First-principles data

At the GGA-PBE level, lanthanum niobate (001) (space group I4₁/a) (8.8 Å thick) shows a mean distance to the nearest neighbour of 1.963 Å, a distance between the film's outermost nuclei of 7.640 Å and a shortest distance between two atoms of 1.832 Å.
At the GGA-PBE level, As substituting for Si (next to 3 Hf, 2 Si and 4 Ti) in HfTiSi2 (space group Pmn21) (1 in 16) (remark: doubtful: it includes the strain energy of another functional's geometry) shows a substitution energy of 0.43 eV.
According to r²SCAN, Co₂PtNi₂ (11-20) (space group R3m) (5.1 Å thick) has a net magnetic moment of 1.15 μB per atom.
At the r²SCAN level, the (100) surface of SiGe (space group Pnma) (19.6 Å film, hydrogen-capped) shows an electron affinity of 3.75 eV.
According to PET-OMat-S (machine-learned potential), CrB-type ZrNi (010) (15.0 Å thick) has a surface energy of 1.29 J/m².
According to r²SCAN, a sheet of TaMoSe4 (space group Cm) (5 layers) has a density of states within about 0.2 eV of the Fermi level of 0.522 states/eV per atom.
According to r²SCAN, W₂MoN₃ (space group P-6m2) (+2% biaxial strain in the (0001) plane) has a density of states within about 0.4 eV of the Fermi level of 0.534 states/eV per atom.
According to GGA-PBE, the (001) surface of AgAl3 (space group C2/m) (9.6 Å film) has a work function of 3.85 eV.
According to LDA, a Ni-on-Mn substitution in MnZn (space group Pm-3m) (25% Ni doping) has a density of states within about 0.4 eV of the Fermi level of 0.642 states/eV per atom, a spin polarisation near the Fermi level of -48.69 %, a net spin moment of the cell of 7.953 μB and a largest spin moment on one atom of 2.696 μB.
According to GGA-PBEsol, TiVSi₄ (010) (space group Amm2) (7.0 Å thick) (remark: doubtful: it includes the strain energy of another functional's geometry) has a surface energy of 2.01 J/m².
At the PET-OMat-S (machine-learned potential) level, a neutral Sb monovacancy in SnBiSbTe₄ (space group R3m) (28-atom simulation cell, with respect to the elemental phases) (remark: doubtful: it includes the strain energy of another functional's geometry) shows a formation energy of 1.00 eV.
At the PBE0@PBE level, diamond cubic Si (space group Fd-3m) shows a calculated widest gap near the Fermi level of 1.754 eV and a calculated gap between filled and empty levels of 1.754 eV. Experiment gives Si (Fd-3m) a band gap of 1.11 eV (cubic).
According to GGA-PBEsol, a Mg-on-Al substitution in CuGaAl₄O₈ (space group F-43m) (site fraction 1/8) has a density of states within about 0.4 eV of the Fermi level of 0.206 states/eV per atom.
At the PET-OMat-S (machine-learned potential) level, the (111) surface plane of awaruite (Ni₃Fe) (6.0 Å thick) shows a surface energy of 2.11 J/m².
According to r²SCAN+rVV10, HfZrTi6N8 (space group P2/m) (remark: doubtful: it includes the strain energy of another functional's geometry) has an energy of mixing from ZrTi3N4 and HfTi3N4 in the R-3m structure of 0.817 meV/atom.
At the GGA-PBE level, Bi substituting for Sb in Sb2AsPO10 (space group C2) (1 in 4) shows a lattice constant a of 6.959 Å, a lattice constant b of 8.530 Å, a lattice constant c of 7.266 Å, a mean distance from the doped site to its 6 nearest neighbours of 2.137 Å and a change in volume per atom of 2.771 %.
According to HSE06@PBE, a freestanding sheet of ordered SnSe₀.₅S₁.₅ has an electron affinity of 5.09 eV.
At the GGA-PBE level, a Se-on-Sb substitution in Ga₄P₂AsSb (space group P3m1) (site fraction 1/4) (remark: doubtful) shows a substitution energy of -0.58 eV.
According to GGA-PBE, InGaPAs (100) (space group Pmn2₁) (8.3 Å thick) has a mean distance to the nearest neighbour of 2.442 Å, a distance between the film's outermost nuclei of 6.730 Å and a shortest distance between two atoms of 2.342 Å.
According to GLLB-SC, a freestanding sheet of gallium selenide (space group P-6m2) (2 ML) has a hole mass (harmonic mean over directions) of 2.067 m_e.
At the GGA-PBEsol level, LaAuAl₃ (space group I4mm) shows a lattice constant a of 4.337 Å and a lattice constant c of 10.85 Å. Measurements on it find a = 4.366 Å (295 K).
At the HSE06@PBE level, ordered In₀.₂₅Ga₀.₇₅N (010) (space group Cm) (4.9 Å thick) shows an electron affinity of 4.28 eV.
At the GGA-PBE level, F substituting for O in Sr2MgReO6 (space group Fm-3m) (1 in 24) (remark: doubtful) shows a substitution energy of -0.42 eV.
At the WC level, WTiO₄ (space group I-4m2) shows a density of states within about 0.2 eV of the Fermi level of 0.298 states/eV per atom.
At the rev-vdW-DF2 level, PtPdSe₃S (space group P2₁) shows a lattice constant a of 5.815 Å, a lattice constant b of 5.679 Å, a lattice constant c of 7.892 Å, a density of 7.272 g/cm³, a mean distance to the nearest neighbour of 2.378 Å and a β of the conventional cell of 91.21 °.
According to r²SCAN+D3(BJ), Hf₃Zr₂S₉Se (space group Cm) has a formation energy of -1.85 eV per atom.
According to PBE+rVV10L, MoNiSi (space group F-43m) has a density of states within about 0.2 eV of the Fermi level of 0.916 states/eV per atom, a mean Fermi velocity of 2.021 10⁵ m/s, a spin polarisation near the Fermi level of 24.86 % and a largest spin moment on one atom of 1.148 μB.
At the HSE06@PBE level, Cd₂ZnS₂Se (010) (space group Imm2) (18.2 Å thick) shows a calculated smallest direct gap of 2.252 eV.
At the HSE06@PBE level, GeSiO4 (space group P21) shows a calculated smallest direct gap of 6.084 eV.
At the LAK level, Hf substituting for Ta in ferroelectric LiTaO3 (space group R3c) (12.5% Hf) shows a net spin moment of the cell of 1 μB and a largest spin moment on one atom of 0.153 μB.
At the GGA-PBEsol level, the (110) surface of NaLiCl2 (space group P4/mmm) (10.7 Å film) shows an electron affinity of 1.40 eV.
At the GGA-PBEsol level, the (100) surface of TiMo2RuN2 (space group Imm2) (8.3 Å film) shows a mean distance to the nearest neighbour of 2.039 Å, a distance between the film's outermost nuclei of 6.694 Å and a shortest distance between two atoms of 1.976 Å.